First-principles data

- GaVCSi in P3m1, #156: vdW-DF-cx total magnetic moment per atom 0.11 μB per atom
- Co2PCl in R3m, #160, at 2 GPa: DFT (LDA) total magnetic moment per atom 0.29 μB per atom
- MnPd2 in Pnma, +1.5% uniaxial strain along [001], other dimensions held: DFT (PBEsol) total magnetic moment per atom 0.00 μB per atom
- CoCu2Al2 in R3m, #160, +2% (0001) biaxial strain: LDA (VWN) total magnetic moment per atom 0.16 μB per atom
- K2Fe12P7 in P-6, #174: DFT (PBE) total magnetic moment per atom 0.51 μB per atom
- Ca2FeNbO6 in P4/mmm, #123: DFT (PBEsol) (remark: doubtful) total magnetic moment per atom 0.24 μB per atom
- CuV2S4 in Fd-3m, -3% biaxial strain in the (110) plane, other dimensions held: DFT (r2SCAN) total magnetic moment per atom 0.43 μB per atom
- K2MnF4 in I4/mmm, +1.5% uniaxial strain along [110]: DFT (r2SCAN) total magnetic moment per atom 0.00 μB per atom
- HoOs2Sn2 in I4/mmm, #139: r²SCAN+rVV10 total magnetic moment per atom 0.78 μB per atom
- Lu8MnZn3 in P63mc, #186: DFT (PBE) total magnetic moment per atom 0.11 μB per atom
- GdCuGa4 in Cmcm, #63: PBE+U total magnetic moment per atom 1.19 μB per atom
- HfNbTi2O8 in Cmm2, at 5 GPa: DFT (r2SCAN) total magnetic moment per atom 0.09 μB per atom
- Cr5P4I4 in P3m1, #156, +3% (0001) biaxial strain: DFT (r2SCAN) total magnetic moment per atom 1.07 μB per atom
- VPtTe4 in P2/m, #10, -0.75% uniaxial deformation along [001]: DFT (LDA) total magnetic moment per atom 0.26 μB per atom
- RuCoPdNi in Pmmm, #47, +3% (001) biaxial strain, out-of-plane dimension fixed: DFT (PBE) total magnetic moment per atom 1.16 μB per atom
- Fe3SO6 in R3, at 15 GPa: rSCAN (remark: doubtful: the smearing may have much effect on the result) total magnetic moment per atom 0.40 μB per atom
- rhodochrosite (manganese(II) carbonate) in R-3c, #167, -1.5% (10-10) biaxial strain, out-of-plane dimension fixed: LDA+U total magnetic moment per atom 0.00 μB per atom
- rutile manganese dioxide: DFT (r2SCAN) (remark: not the ground state) total magnetic moment per atom 1.00 μB per atom
- TaCo3 in P3m1, #156, at 5 GPa: DFT (PBEsol) (remark: doubtful) total magnetic moment per atom 0.20 μB per atom
- SrCaVO4 in I4mm, #107: BLYP total magnetic moment per atom 0.12 μB per atom
- MnCo3 in P4/mmm, +2% biaxial strain in the (001) plane: DFT (PBE) total magnetic moment per atom 2.12 μB per atom [experiment: unstrained Co0.75Mn0.25 (alloy, Fm-3m): saturation moment per atom 0.5 μB (magnetisation)]
- PtCoSi in Pm: DFT (PBEsol) total magnetic moment per atom 0.22 μB per atom
- RuNi2Si in Fm-3m, #225, fixed RuNi2Ge cell: PBE+rVV10L total magnetic moment per atom 0.00 μB per atom
- Fe2InP in P21, #4, -2.4% (100) biaxial strain, out-of-plane dimension fixed: DFT (PBEsol) total magnetic moment per atom 0.53 μB per atom
- WVSeTe3 in P3m1: DFT (LDA) total magnetic moment per atom 0.11 μB per atom
- neodymium cuprate (Nd2CuO4) in I4/mmm, #139, +0.75% (001) biaxial strain: PBEsol+U total magnetic moment per atom 0.78 μB per atom
- MnFe4Co3 in Cmm2, #35, -0.75% (001) biaxial strain: DFT (PBE) total magnetic moment per atom 2.08 μB per atom
- YCu2Er in Fm-3m: PBE+U total magnetic moment per atom 0.75 μB per atom
- SRO (SrRuO3) in Pm-3m, #221, at 10 GPa: DFT (r2SCAN) total magnetic moment per atom 0.41 μB per atom [experiment: SrRuO3 (orthorhombic perovskite, Pnma) at ambient pressure: saturation moment per atom 0.32 μB (single crystal, magnetization)]
- PbVSe3 in Pm-3m, #221: LDA+U (remark: not the ground state; doubtful) total magnetic moment per atom 0.35 μB per atom
- D023 MnPd3 in I4/mmm, #139, ferromagnetic: DFT (r2SCAN) total magnetic moment per atom 1.28 μB per atom
- TaV3O8 in Cmmm, #65, -1.6% (100) biaxial strain: DFT (PBE) total magnetic moment per atom 0.33 μB per atom